MgSc2Ga2 (P4/mbm) (+0.5% biaxial strain in the (001) plane) was studied in PET-OMat-S (machine-learned potential) (remark: doubtful: it relaxed to a cell whose proportions differ from the given one's by over 8%), where its atomic volume equals 20.1 Å^3/atom. Experimentally, unstrained MgSc2Ga2 (P4/mbm) has a volume of 20.07 Å³/atom (293 K, diffraction).
zincblende zinc sulphide (F-43m) (applied [001]–[110] shear of +1.2%) was studied in DFT (PBEsol), where its minimum optical phonon frequency ω_min at the Γ point (imaginary modes negative) equals 277.8 cm⁻¹, its ⟨ε_∞⟩ equals 6.096 and its n_avg (long-wavelength limit, mean over directions) equals 2.469. Experiment gives unstrained ZnS (zincblende, F-43m) an electronic permittivity of 5.14. Experiment gives unstrained ZnS (β, F-43m) a refractive index of 2.4.
Within PBE+D3(BJ), trigonal Hf2Zr2SnS10 (P-3m1) is found to have an electron effective mass m* of 0.59 m0.
Within SevenNet-0+D3(BJ) (machine-learned potential), rhombohedral BeZn3S4 (R3m) is found to have an atomic volume of 18.1 Å^3/atom.
Ti6AlSiC4 (P-6m2) (-2.25% biaxial strain in the (0001) plane) was studied in DFT (PBE), where its DOS near E_F (about ±0.4 eV) equals 0.323 states/eV per atom.
Within DFT (PBEsol), tetragonal WSiAs (P4/nmm) is found to have a density of 10.43 g/cm^3, a ⟨d_NN⟩ of 2.556 Å, a lattice parameter a of 3.456 Å, a c lattice constant of 7.649 Å and a ⟨d⟩ from the W site to its 9 NNs of 2.635 Å.
rhombohedral Li5NCl2 (R-3m) was studied in DFT (PBEsol), where its lattice parameter a equals 3.605 Å, its c lattice constant equals 28.36 Å, its density equals 1.867 g/cm^3, its ⟨d_NN⟩ equals 2.178 Å, its shortest bond length from Li to its first coordination sphere equals 1.907 Å and its longest Li bond length in the first coordination shell equals 2.540 Å.
Co (Fm-3m) (+1% uniaxial strain along [111]) was studied in DFT (PBE), where its atomic volume equals 11.0 Å^3/atom. Experimentally, unstrained Co (Fm-3m) has a volume of 11.13 Å³/atom (diffraction).